hexagonal VBe3N3 (P-6m2) / r2SCAN / V/N: 7.2 Å³/atom
orthorhombic SnZr2K2O7 (Pnma) / r2SCAN / V/N: 14.5 Å³/atom
tetragonal BiAu3Pt2Pd4 (P4mm) / r2SCAN+rVV10 / V/N: 16.4 Å³/atom
Li18CaMg2Hf6Zr6N24 (C2/m) / r2SCAN / V/N: 10.7 Å³/atom
monoclinic Mg3TeO6 (magnesium orthotellurate) (C2/c) / r2SCAN / V/N: 11.1 Å³/atom
trigonal SnPb2Ni3 (P-3m1) / r2SCAN / V/N: 20.0 Å³/atom
tetragonal Ca12Si3O20H4 (P4/n) / PBEsol / V/N: 12.0 Å³/atom
hexagonal Sn3Ni5Li (P6_3/mcm) / r2SCAN / V/N: 14.0 Å³/atom
PdTe2 (P-3m1) / r2SCAN+rVV10 / V/N: 24.5 Å³/atom [experiment: volume = 23.90 Å³/atom (113 K, diffraction)]
orthorhombic WGa2Zn3Li6S12 (P222) / r2SCAN / V/N: 20.4 Å³/atom
trigonal CrAg2O2 (P-3m1) / r2SCAN / V/N: 13.0 Å³/atom
cubic calcium metasilicate perovskite (Pm-3m) / r2SCAN / V/N: 9.1 Å³/atom [experiment: CaSiO3 (P-1): volume = 13.23 Å³/atom (diffraction)]
WTeO6 (R-3) / r2SCAN / V/N: 12.2 Å³/atom
Rb3Sr2NbO6 (C2/m) / r2SCAN+rVV10 / V/N: 17.1 Å³/atom
monoclinic Ce(CO3)(OH)2 (P2_1) / r2SCAN+rVV10 / V/N: 9.4 Å³/atom
CsZr28Se30 (Pmm2) / r2SCAN / V/N: 21.3 Å³/atom
rhombohedral Ta4Zr4Ca2C9 (R-3m) / r2SCAN / V/N: 13.4 Å³/atom
PtSbSe2S2 (P3m1) / r2SCAN+rVV10 / V/N: 22.5 Å³/atom
orthorhombic SnBaN2 (Cmce) / r2SCAN+rVV10 / V/N: 19.4 Å³/atom
hexagonal ZnCa3O4 (P6_3mc) / r2SCAN / V/N: 13.5 Å³/atom
trigonal Fe12CN2 (P312) / r2SCAN / V/N: 10.8 Å³/atom
orthorhombic Cd5Pd2 (Ibam) / r2SCAN / V/N: 19.1 Å³/atom
hexagonal AuCoO2 (P6_3/mmc) / r2SCAN+U / V/N: 11.0 Å³/atom
cubic TaIn3Te4 (I-43m) / r2SCAN / V/N: 35.8 Å³/atom